## BiSb3Te6 (space group R3m)
HSE06 results
calculated Eg (direct): 0.510 eV
experiment: BiSb3Te6 (alloy, R-3m): band gap = 0.17 eV (FTIR absorption edge)

## γ-WO3
HISS+SOC results
remark: doubtful: the cells may differ in a second way, such as a distortion that only some of them made, so their differences needn't come from the stated change
calculated Eg (direct): 3.364 eV
experiment: smallest direct gap = 3.5 eV (direct optical gap, photoelectrochemical)